RhVO4 (rhodium vanadate) [#63] by r²SCAN → density 5.02 g/cm³, energy above competing phases -46 meV/atom, cohesive energy 5.42 eV/atom
TiPt2O6 [#136], temperature: 300 by r²SCAN → lattice thermal conductivity in its best direction at 300 K by the Boltzmann equation in r2SCAN 32.79 W/(m K), mean lattice thermal conductivity with one isotope of each element at 300 K by the Boltzmann equation in r2SCAN 27.90 W/(m K), share of the heat-carrying phonons' scattering that is by four-phonon collisions at 300 K by the Boltzmann equation in r2SCAN 3.4 %, free path beyond which half of the heat is carried at 300 K by the Boltzmann equation in r2SCAN 82.5 nm, lattice thermal conductivity along a at 300 K by the Boltzmann equation in r2SCAN 24.94 W/(m K), lattice thermal conductivity along b at 300 K by the Boltzmann equation in r2SCAN 24.94 W/(m K)
MgScB4 [#71], spin-orbit: if heavy by r²SCAN → phonon-limited resistivity at 300 K along the best direction in r2SCAN, with any correction for spin-orbit coupling 13.19 μΩ cm, ratio of the highest to the lowest resistivity by direction in r2SCAN, with any correction for spin-orbit coupling 3.38, phonon-limited resistivity at 77 K by Ziman's formula in r2SCAN, with any correction for spin-orbit coupling 0.55 μΩ cm, rise of the phonon-limited resistivity with temperature at 300 K 0.576 % per K, Drude lifetime of the electrons at 300 K in r2SCAN, with any correction for spin-orbit coupling 16.6 fs, plasma energy in r2SCAN, with any correction for spin-orbit coupling 3.49 eV
HgCdTe2 [P-4m2] by HSE06, on the structure from r2SCAN+rVV10, of the electrons alone, at long wavelengths → birefringence in HSE06 0.025, refractive index in HSE06 3.028
Al2AcLaO6 [#225] by r²SCAN → density 7.65 g/cm³, energy above competing phases 7 meV/atom, cohesive energy 6.77 eV/atom
rock-salt scandium monosulfide by r²SCAN → spread of the superconducting gap over the Fermi surface in r2SCAN, with any correction for spin-orbit coupling 54 %, London penetration depth without defects in r2SCAN, with any correction for spin-orbit coupling 40 nm, coherence length without defects in r2SCAN, with any correction for spin-orbit coupling 62 nm, product of λ and the phonons' mean square energy in r2SCAN, with any correction for spin-orbit coupling 327 meV², logarithmic mean energy of the phonons that couple 16.0 meV
L10 iron palladium by r²SCAN → largest atomic moment 3.26 μB, magnetisation 1.49 T, size of the spin polarisation at Fermi level 59 %, lead of parallel spins over the best other order 88 meV per magnetic atom; vs expt.: ordered moment = 3.01 μB (for Fe, extrapolated from room temperature to 0 K, by neutron diffraction); FePd (L1_0, P4/mmm): saturation magnetisation = 1.382 T (298 K)
Li2ZnAl2(CN2)5 [C222], (310) surface by r²SCAN → surface energy 0.70 J/m²